{"formula": "CaMg2N2", "sg": "P-3m1, trigonal", "xc": "r2SCAN", "electron density-of-states effective mass [m₀]": 0.26, "lightest principal electron mass [m₀]": 0.22, "m*_e along the heaviest axis [m₀]": 0.29, "CB to CB+1 separation ΔE at the CBM k-point [eV]": 2.26, "valence-band DOS effective mass [m₀]": 1.71, "m_h* along the lightest direction [m₀]": 0.68}
{"formula": "NaLi2GaF6", "sg": "R3", "xc": "r2SCAN", "E_form [eV/atom]": -3.05}
{"formula": "LaScF6", "sg": "R-3m, rhombohedral", "xc": "r2SCAN", "E_form [eV/atom]": -4.25}
{"formula": "ordered Hg0.3Zn0.7Cl2", "sg": "C2, monoclinic", "xc": "r²SCAN+rVV10", "net magnetization [μB per atom]": 0.00}
{"formula": "LuAu2", "sg": "I4/mmm, tetragonal", "xc": "r2SCAN", "net magnetization [μB per atom]": 0.00}
{"formula": "NaLiSO4", "sg": "P63", "xc": "r2SCAN", "net magnetization [μB per atom]": 0.00}
{"formula": "As2Te2S", "sg": "R-3m, rhombohedral", "case": "temperature: 600, doping: 20", "xc": "scattering in proportion to the density of states in r²SCAN with spin-orbit coupling", "S (n-type, 10²⁰ cm⁻³, 600 K, τ ∝ 1/DOS) [μV/K]": -17, "p-type Seebeck coefficient S (10²⁰ cm⁻³, 600 K, DOS-proportional scattering) [μV/K]": 77}
{"formula": "fluorite CaF2", "experiment": "highest zone-centre phonon = 320 cm⁻¹ (fluorite, Raman spectroscopy)", "xc": "r²SCAN, harmonic", "r2SCAN-calculated lowest optical vibrational frequency at Γ (minus sign for imaginary modes) [1/cm]": 262, "highest Γ-point phonon frequency without LO-TO splitting (r2SCAN) [1/cm]": 328, "lowest cell-doubling phonon frequency (r2SCAN, negative if imaginary) [1/cm]": 143, "phonon ω_min (r2SCAN, negative if imaginary, else 0) [1/cm]": 0, "highest lattice vibrational frequency from the r2SCAN meta-GGA [1/cm]": 476, "mode-averaged phonon frequency ω_avg from the r2SCAN meta-GGA [1/cm]": 259}
{"formula": "LaHI2", "sg": "P6_3/mmc, hexagonal", "xc": "r²SCAN+D4", "calculated band-gap energy [eV]": 3.36}
{"formula": "Mg6SbPN2", "sg": "P4/mmm, tetragonal", "xc": "HSE06", "calculated smallest direct band-gap energy E_g,dir [eV]": 1.93, "calculated band gap including spin-orbit coupling [eV]": 1.76, "energy above the convex hull of competing phases [meV/atom]": 14}
{"formula": "Rb2O2", "sg": "Immm", "xc": "DD-r²SCANH with spin-orbit coupling", "E_g^dir − E_g (DD-r2SCANH) [eV]": 0.09}
{"formula": "LiZnAs", "sg": "Pnma, orthorhombic", "experiment": "LiZnAs (F-43m): band gap = 1.51 eV (300 K, optical absorption edge); LiZnAs (zincblende, F-43m): density = 4.58 g/cm³", "xc": "HSE06+D3", "calculated smallest direct band-gap energy E_g,dir [eV]": 1.21, "density ρ [g/cm³]": 5.11, "energy above the convex hull of competing phases [meV/atom]": 49}
{"formula": "Mg2Cu", "sg": "Pnma, orthorhombic", "xc": "LDA", "net magnetization [μB per atom]": 0.00}
{"formula": "RbEuS2", "sg": "R-3m", "xc": "time-dependent LDA", "energy of the dominant peak in the electron energy-loss spectrum from time-dependent DFT [eV]": 22.4}
{"formula": "CdI2-type HfS2", "xc": "r²SCAN+D4", "lowest directional κ_L at 300 K (r2SCAN, phonon BTE) [W/(m K)]": 2.00, "mean ratio of phonon line width to phonon frequency at 300 K (DFT-BTE, r2SCAN) [%]": 2.9, "maximum-to-minimum directional phonon thermal conductivity ratio at 300 K from vdW-corrected r²SCAN": 9.4, "phonon mean free path at 50% cumulative lattice thermal conductivity at 300 K (BTE, r2SCAN) [nm]": 84.8, "average lattice thermal conductivity κ_L at 300 K without isotope scattering (Boltzmann transport equation, r2SCAN) [W/(m K)]": 13.21, "highest directional κ_L at 300 K (r2SCAN+vdW) [W/(m K)]": 18.7}
{"formula": "ThPoTe3", "sg": "P4/nmm", "xc": "rev-vdW-DF2", "E_form [eV/atom]": -0.73}
{"formula": "Rb6W2MoO12", "sg": "C2/m, monoclinic", "xc": "HSE06", "calculated band-gap energy [eV]": 6.15}
{"formula": "Rb2MnCrBr6", "sg": "I4/m", "xc": "r²SCAN+U+rVV10", "E_form [eV/atom]": -1.47}
{"formula": "Zn(NH3)CN2", "sg": "Pna2_1, orthorhombic", "xc": "G0W0 with spin-orbit coupling", "calculated band-gap energy [eV]": 5.53}
{"formula": "RbH", "sg": "P6_3/mmc, hexagonal", "xc": "a calculation of effective masses (r²SCAN on HSE06's structure, without spin-orbit coupling)", "r2SCAN-calculated average m_h* [m₀]": 1.28, "electron density-of-states effective mass [m₀]": 0.49, "lightest principal electron mass [m₀]": 0.35, "m*_e along the heaviest axis [m₀]": 0.60, "CB to CB+1 separation ΔE at the CBM k-point [eV]": 3.33, "valence-band DOS effective mass [m₀]": 2.23}
{"formula": "ordered K0.5Na0.5AuH3", "sg": "Cmme, orthorhombic", "xc": "r²SCAN with independent particles and HSE06's gap", "maximum theoretical power conversion efficiency (PCE) of a solar absorber layer 50 nm thick [%]": 21.7}
{"formula": "Li2Be2SiAs", "sg": "P4mm, tetragonal", "xc": "r²SCAN+rVV10", "mean atomic volume [Å³ per atom]": 13.9}
{"formula": "Sr2Cd2I", "sg": "P63/mmc", "xc": "r²SCAN+rVV10", "E_form [eV/atom]": -0.80}
{"formula": "YbIn2Te3", "sg": "I4/mmm", "xc": "r2SCAN", "density ρ [g/cm³]": 6.95, "energy above the convex hull of competing phases [meV/atom]": 68, "atomisation energy per atom [eV/atom]": 3.13, "total density of states (TDOS) at E_F [per eV per atom]": 0.95}
{"formula": "CuBSeS", "sg": "I2_12_12_1, orthorhombic", "case": "temperature: 300, bands: hse06, carriers: holes, doping: 19", "xc": "strained cells' stresses (r²SCAN)", "P-wave modulus (AMSET input) [GPa]": 188}
{"formula": "Ba3Co(CN)3", "sg": "R-3c", "xc": "r2SCAN", "mean atomic volume [Å³ per atom]": 20.7}
{"formula": "ordered LiBr1.5Cl0.5O2", "sg": "P-1, triclinic", "xc": "r²SCAN+rVV10", "E_form [eV/atom]": -0.62}
{"formula": "Na4PtH4", "sg": "I4/m, tetragonal", "xc": "r²SCAN+rVV10", "E_form [eV/atom]": -0.26}
{"formula": "full-Heusler LiIrGa2", "xc": "r²SCAN, from the Fermi surface", "average Drude plasma frequency [eV]": 7.59}
{"formula": "LiIn2", "sg": "Cmcm, orthorhombic", "xc": "r2SCAN", "density ρ [g/cm³]": 5.72, "energy above the convex hull of competing phases [meV/atom]": 9, "atomisation energy per atom [eV/atom]": 2.39, "total density of states (TDOS) at E_F [per eV per atom]": 0.15}
{"formula": "AlAsO4", "sg": "P3_121, trigonal", "experiment": "refractive index = 1.596 (trigonal, at 589.6 nm)", "xc": "r²SCAN, of the electrons alone, at long wavelengths", "optical index n": 1.602, "refractive index anisotropy (Δn)": 0.014}
{"formula": "Sr2GaN2I", "sg": "R-3m, rhombohedral", "xc": "r²SCAN+rVV10", "net magnetization [μB per atom]": 0.00}